formula  space group  experiment  method  remark  magnetic moment per atom [μB/atom]
orthorhombic EuCdGeS4  Ama2  -  PBE+D3  in its own antiferromagnetic order  0.00
Ce15B8N25  R-3c  -  DFT (PBEsol)  -  0.00
kagome Fe3Sn2  -  net moment 1.26 μB/atom (roughly, at 5 K, by magnetometry, on a single crystal)  DFT (PBE)  -  1.23
monoclinic MoF5  C2/m  -  PBE0  it relaxed far from the starting structure  0.00
O3-LiVO2  -  -  vdW-DF2  in its own antiferromagnetic order  0.00
α′-NaV2O5  -  -  PBE0  in its own antiferromagnetic order  0.00
olivine Co2SiO4  -  -  rev-vdW-DF2  in its own antiferromagnetic order  0.00
Heusler Mn2VGa  Fm-3m  saturation moment per atom 0.45 μB (polycrystal, 5 K, SQUID VSM magnetisation)  r2SCAN+rVV10  -  1.10
B2 ZrRu  -  -  revPBE  -  0.00
trigonal Cr2N  P-31m  -  rVV10  in its own antiferromagnetic order  0.00
VCl3  R-3  -  r2SCANh  in its own antiferromagnetic order  0.00
tetragonal YNi2B2C  I4/mmm  -  revPBE  -  0.00